Simulation summary

Task: estimate the DFT-r2SCAN result for L12 TiPt3 (Pm-3m).
Answer: cell parameter a 3.921 Å, calculated density 17.44 g/cc, average nearest-neighbor distance 2.772 Å, minimum first-shell distance around Ti 2.772 Å and distance from Ti to its farthest first-shell neighbor 2.772 Å
In the lab, TiPt3 (Pm-3m) shows a = 3.898 Å (L1_2, 298 K).

Task: estimate the r2SCAN+D3(BJ) result for C4H6O (C2/c) (remark: doubtful: two programs disagree under rVV10).
Answer: cell parameter a 14.63 Å and c-axis length 8.415 Å
In experiments on it, a = 15.502, b = 9.066, c = 8.653 Å (single crystal, 200 K, single-crystal X-ray diffraction, on the paper's own axes).

Task: estimate the HSE06+D3 result for Pt2 S1 Se5 Sn1 (P3m1) (-2.4% biaxial strain in the (0001) plane).
Answer: cell parameter a 3.619 Å, c-axis length 17.55 Å, calculated density 7.810 g/cc, average nearest-neighbor distance 2.517 Å, minimum first-shell distance around Se 2.466 Å and distance from Se to its farthest first-shell neighbor 2.651 Å

Task: estimate the DFT-PBEsol result for Ag3 Co5 (P3m1) (no spin).
Answer: cell parameter a 2.609 Å, c-axis length 17.06 Å, calculated density 10.21 g/cc and average nearest-neighbor distance 2.490 Å